DFT results

| compound | space group | system | functional | result | measured |
|---|---|---|---|---|---|
| alpha-Si₃N₄ | - | biaxial ε∥ = -1.5%, (0001) plane | DFT-HSE06 | computed direct band gap 6.451 eV | unstrained Si3N4 (P31c): optical gap = 5.6 eV (powder, diffuse reflectance edge) |
| tetragonal InGaAs₂ | #115 | lattice fixed to that of InGaP₂ | PBE+D4 | computed band-gap energy 0.47 eV | Ga0.5In0.5As (alloy, F-43m): band gap = 0.72 eV (polycrystal, 300 K, direct, n = 5e16 to 2.5e18 cm-3, photoconductivity) |